Simulation summary

In the lab, ThIr5 (P6/mmm) shows a volume of 17.51 Å³/atom (diffraction).
Q: What does r2SCAN give for CaCu5-type ThIr$_{5}$?
A: The volume per atom is 17.6 A^3/atom.

Q: What does r2SCAN give for the 121Sb Mössbauer spectrum of hexagonal Ti$_{4}$C$_{2}$SbS in P$\bar{6}$m2?
A: The δ(Sb) relative to InSb is -0.18 mm/s, the quadrupolar coupling constant at the Sb nucleus is 11.08 mm/s, the zz component of the Sb electric-field-gradient tensor in its principal axis system is -25.3 ×10²¹ V/m² and the antimony electric field gradient (EFG) asymmetry parameter is 0.00.

Q: What does r²SCAN+rVV10 give for orthorhombic RbErBeSe$_{3}$ in Cmcm?
A: The Rb 4p orbital occupancy per atom is 6.0, the mean energy of the filled rubidium 4p states measured from the valence band edge is -10.49 eV, the Er 5d orbital occupancy per atom is 1.8, the Se 4p orbital occupancy per atom is 4.7 and the mean energy of the filled selenium 4p states measured from the valence band edge is -1.97 eV.

Q: What does r2SCAN give for orthorhombic Y$_{2}$CuTiS$_{5}$ in Cmc2$_{1}$?
A: The elastic modulus c$_{11}$ is 178 GPa, the elastic modulus c$_{12}$ is 52.4 GPa, the elastic modulus c$_{13}$ is 58.9 GPa, the elastic modulus c$_{22}$ is 150 GPa, the elastic modulus c$_{23}$ is 60.8 GPa and the elastic modulus c$_{33}$ is 143 GPa.

In the lab, CaRe2O8 (phase not stated) shows a density of 4.94 g/cm³.
Task: estimate the r²SCAN+rVV10 result for CaRe2O8 in P-3m1.
Answer: modulus of elasticity in shear 17.7 GPa, elastic modulus (E) 44.1 GPa, Poisson ratio 0.24, D$_{calc}$ 5.29 g/cm3, bulk modulus 20.6 GPa and elastic anisotropy (universal index) 7.9

Q: What does HSE06 give for LiPO2F2 in C2/c?
A: The calculated smallest direct band-gap energy E$_{g}$,dir is 7.89 eV and the calculated fundamental gap including spin–orbit effects is 7.85 eV.

Task: estimate the r2SCAN result for tetragonal PrScGe in I4/mmm (remark: metallic, and in good metals electrons carry most of the heat).
Answer: ratio of bulk to shear moduli (K/G) 1.47, speed of longitudinal sound waves 4.83 km s⁻¹, shear sound velocity 2.88 km s⁻¹, average elastic wave velocity v$_{m}$ 3.19 km s⁻¹, Debye temperature (Θ$_{D}$) 324 K and minimum phonon thermal conductivity 0.69 W m⁻¹ K⁻¹

Q: What does r2SCAN give for tetragonal Ca$_{2}$Ir$_{4}$Ge$_{3}$Sb in P$\bar{4}$m2?
A: The worst-axis ρ$_{0λ}$ is 31.2 ×10⁻¹⁶ Ω m².